Formula, Space group, Case, Functional, Remark, Volume [Å³ per atom], observed
PtPd2, Immm, -, EAM (force field), -, 14.6, -
cubic perovskite PbSnO3, Pm-3m, -, DFT (PBE), -, 14.0, PbSnO3 (Fd-3m): volume = 15.39 Å³/atom (diffraction)
AgBiSe2 (silver bismuth diselenide), R-3m, -, PET-OMat-S (machine-learned potential), -, 33.6, AgBiSe2 (P-3m1): volume = 24.80 Å³/atom (diffraction)
ZrTiS4, R-3m, -, DFT (PBEsol), -, 17.1, -
ordered Ba0.5Sr0.5TiO3, Pm, at 4 GPa, rigid-ion Morse (force field), doubtful, 12.2, -
alpha-elemental chromium, -, -, DFT-LDA, -, 10.9, volume = 11.99 Å³/atom (diffraction)
rock-salt CsBr, Fm-3m, -, DFT (PBEsol), -, 46.7, -
V3Ga, Cmmm, -, DFT (PBE), -, 13.8, -
LaLi, Pm-3m, -, r2SCAN meta-GGA, -, 30.1, -
TiMoN2O2, C2/m, -1% biaxial strain in the (010) plane, DFT (PBEsol), -, 12.2, -
CaCuSnO4, I4mm, -, MACE-MPA-0 (machine-learned potential), -, 12.2, -
GaHF2, P4/mmm, -, MS2, -, 12.7, -
GaAlSb2, Cm, -1% biaxial strain in the (001) plane, AM05, -, 22.8, -
NiCu2Zn, P4/mmm, -0.8% uniaxial strain along [110], DFT-LDA, -, 11.0, unstrained NiCu2Zn (P4/mmm): volume = 12.01 Å³/atom (diffraction)
HfO2, P42/nmc, +3% biaxial strain in the (110) plane, DFT (PBE), -, 11.8, unstrained HfO2 (P21/c): volume = 11.53 Å³/atom (diffraction)
SnSi4C5, P3m1, -2% uniaxial strain along [1-100], GFN1-xTB (tight binding), -, 11.5, -
ordered W0.5Mo0.5Si2, C2/m, -2% biaxial strain in the (001) plane, DFT (PBEsol), -, 12.9, -
HfTi2Si2, I4/mmm, -1.2% biaxial strain in the (110) plane, PET-OMat-S (machine-learned potential), -, 16.3, -
YTlS2, P6_3/mmc, -, r2SCAN meta-GGA, -, 26.2, -
NiV2, Fm-3m, -, DFT-LDA, -, 13.5, -
NbZrTi2O8, P-4m2, -, MACE-MPA-0 (machine-learned potential), -, 10.8, -
MnCoPd3Cu3, Pmm2, -, SevenNet-l3i5 (machine-learned potential), -, 13.7, -
trigonal tellurium, -, at 3 GPa, vdW-DF-C09, -, 30.4, Te (P3121) at ambient pressure: volume = 33.99 Å³/atom (diffraction)
HfVO4, Pc, +0.75% biaxial strain in the (010) plane, SevenNet-0 (machine-learned potential), -, 11.1, -
cubic Laves phase HfW2, -, +1% uniaxial strain along [111], PET-OMat-S (machine-learned potential), -, 18.5, unstrained HfW2 (Fd-3m): volume = 18.28 Å³/atom (diffraction)
TiMoCoAl5, P4/mmm, +1.5% uniaxial strain along [100], SevenNet-l3i5 (machine-learned potential), -, 14.8, -
HgF2 (mercury difluoride), Fm-3m, at 10 GPa, PBE+D3(BJ), -, 13.5, HgF2 (Fm-3m) at ambient pressure: volume = 14.17 Å³/atom (diffraction)
BaCaLaAsO6, F-43m, -, MACE-MPA-0 (machine-learned potential), -, 14.8, -
Hf2Rh3Pt3B2, P4mm, -, MACE-MPA-0 (machine-learned potential), -, 15.0, -
Mg3Ru2, P4_132, -0.5% biaxial strain in the (001) plane, DFT (PBE), -, 16.7, unstrained Mg3Ru2 (P4132): volume = 16.63 Å³/atom (diffraction)
MnFePtNi9, P3m1, -, MACE-MPA-0 (machine-learned potential), -, 11.6, -
ordered Hf0.5Zr0.5O2, I4_1md, -, DFT (PBEsol), -, 12.5, -